Task: estimate the MS1 result for V$_{10}$ScZr in C2/m, #12.
Answer: density of states within about 0.4 eV of the Fermi level 1.533 states/eV per atom

Task: estimate the PBEsol result for Sr2Ca2Cd2P2BiSb in Cm.
Answer: bulk modulus 41 GPa

Q: What does AM05 give for TiO$_{2}$ in Pmmn, #59 (remark: doubtful: it relaxed to a cell whose proportions differ from the given one's by over 8%)?
A: The volume is 12.7 Å³/atom.
Experimentally, TiO2 (P42/mnm) has a volume of 10.40 Å³/atom (diffraction).

Task: estimate the DD-PBE0 result for Bi$_{2}$H$_{2}$ClI$_{3}$ in P3m1, #156.
Answer: calculated smallest direct gap 1.664 eV

Q: What does r2SCAN give for Li$_{3}$PTe$_{4}$ in I$\bar{4}$3m, #217?
A: The energy of formation is -0.54 eV/atom.

Q: What does PBEsol give for HgZnSe$_{2}$ in Cm, #8?
A: The shear modulus (Hill average) is 20.03 GPa, the Young's modulus (Hill average) is 53.81 GPa, the highest zone-centre vibration of the computed cell is 214.6 cm⁻¹, the Poisson's ratio (Hill average) is 0.343, the longitudinal speed of sound in a polycrystal is 3.479 km/s and the transverse speed of sound in a polycrystal is 1.699 km/s.

Q: What does SG4 give for Cd2Hg2ZnSe5 in Cm (remark: without LO-TO splitting)?
A: The top optical phonon is 210 cm-1.

Q: What does r2SCAN give for CdCs$_{2}$S$_{2}$ in Ibam, #72 (+0.8% equibiaxial strain in (010))?
A: The static permittivity is 9.0.